Calculated properties

According to PW91, Sr2TiSnO6 (P4/mmm) has a theoretical Eg of 1.92 eV. According to DFT-PBEsol, rhombohedral Hf₄Zr₃N₇ (R3̄m, No. 166) (+1% [0001] uniaxial strain, lateral dimensions fixed) has a mean distance to the closest neighbouring atom of 2.249 Å, a distance from hafnium to the closest atom in its first coordination shell of 2.227 Å and a distance from Hf to its farthest first-shell neighbor of 2.267 Å. At the WC level, a sheet of InSbSeTe2 (remark: doubtful) shows a valence band maximum below the vacuum level of 5.46 eV. At the HSEsol level, h-ScN (P63/mmc) shows a theoretical Eg of 1.44 eV. In experiments on ScN (Fm-3m), the band gap is 0.9 eV. According to MEAM (force field), tetragonal MnFeNi₆ (P4/mmm, No. 123) ((001)-plane biaxial strain: +1.6%, cell clamped out of plane) has a ΔE vs. the undeformed cell of 6.735 meV atom⁻¹ and a mean biaxial stress (tension positive) of 5.752 GPa. At the MACE-MPA-0 (machine-learned potential) level, MgZn2O3 (C2) (C2 order with 56% unlike pairs) shows an atomic volume of 12.3 Å³ per atom. According to SevenNet-l3i5 (machine-learned potential), orthorhombic Sr₂LaTaO₆ (Pmm2, No. 25) (remark: without LO-TO splitting) has a highest-frequency Γ mode without LO–TO splitting of 754 cm⁻¹. According to SevenNet-l3i5 (machine-learned potential), antifluorite Be₂Si (biaxially strained by +1% in the (001) plane) has a ΔE vs. the undeformed cell of 0.449 meV atom⁻¹ and a mean biaxial stress (tension positive) of 0.604 GPa. At the PET-OMat-S+D3(BJ) (machine-learned potential) level, monoclinic AlB₅N₃Sb₃ (C2, No. 5) shows a formation energy of 0.19 eV/atom. According to DFT-PBE, Mg2Ti3NiC (Fd-3m) has an atomic volume of 14.6 Å³ per atom. According to DFT-PBE, a sheet of GaN has a lowest ω_opt(Γ) (< 0 if imaginary) of 284.2 cm⁻¹. According to DFT-PBE, Heusler TaRu₂Al has a N(E) within ~0.2 eV of EF of 0.031 states/eV per atom. According to DFT (LDA), cubic AlGe₂TaO₆ (Fm3̄m, No. 225) has an atomic volume of 11.0 Å³ per atom. According to PBE+D3(BJ), K (Im-3m) has a N(E) within ~0.2 eV of EF of 0.738 states/eV per atom, a Fermi velocity averaged over the Fermi surface of 8.206 10⁵ m/s, a VRH shear modulus G of 1.48 GPa, a Young's modulus (Voigt–Reuss–Hill average) of 3.97 GPa, an elastic modulus C11 of 4.75 GPa and an elastic modulus C12 of 3.86 GPa. In experiments on K (Im-3m), the shear modulus is 1.3 GPa (bcc), the Young's modulus is 3.6 GPa (bcc), the C11 is 3.7 GPa (300 K) and the C12 is 3.3 GPa (single crystal). According to DFT-PBEsol, orthorhombic AsGa₂N₃ (Imm2, No. 44) has a lowest ω_opt(Γ) (< 0 if imaginary) of 56.56 cm⁻¹. According to DFT-r2SCAN, tetragonal LuS₂ (P4/nmm, No. 129) has a lattice parameter a of 3.794 Å, a cell parameter along the c axis of 7.792 Å, a crystallographic density Dx of 7.080 g cm⁻³ and a mean distance to the closest neighbouring atom of 2.750 Å. At the DFT-PBEsol level, monoclinic Ga₃Al₃N₅P (Cm, No. 8) (biaxially strained by +3% in the (001) plane) shows a N(E) within ~0.4 eV of EF of 0.015 states/eV per atom, a ΔE vs. the undeformed cell of 18.56 meV atom⁻¹ and a mean biaxial stress (tension positive) of 7.917 GPa. At the DFT-PBEsol level, rhombohedral LaLuAl₂O₆ (R32, No. 155) ((0001)-plane biaxial strain: +2.4%, cell clamped out of plane) shows a mean distance to the closest neighbouring atom of 2.005 Å, a distance from lanthanum to the closest atom in its first coordination shell of 2.392 Å and a distance from La to its farthest first-shell neighbor of 2.392 Å. At the revPBE level, InAuP2 (R3m) (remark: doubtful: it includes the strain energy of another functional's geometry) shows a formation energy of 0.16 eV/atom. According to SevenNet-0 (machine-learned potential), rhombohedral KNbSe₃ (R3m, No. 160) has an atomic volume of 28.3 Å³ per atom. At the GFN1-xTB (tight binding) level, rhombohedral Ti₈C₅ (R3̄m, No. 166) (biaxially strained by -0.75% in the (0001) plane) shows an atomic volume of 11.8 Å³ per atom. At the DFT-PBE level, B2 NiTi (Pm-3m) shows an atomic volume of 13.6 Å³ per atom. Experimentally, NiTi (P21/m) has a volume of 13.70 Å³/atom (diffraction). According to rev-vdW-DF2, orthorhombic Mo₂SSe₃ (Imm2, No. 44) (biaxially strained by -1% in the (010) plane) has a theoretical direct band gap of 1.050 eV. At the DFT-PBEsol level, tetragonal Sr₂ZrTiO₆ (P4/mmm, No. 123) shows a theoretical direct band gap of 2.467 eV.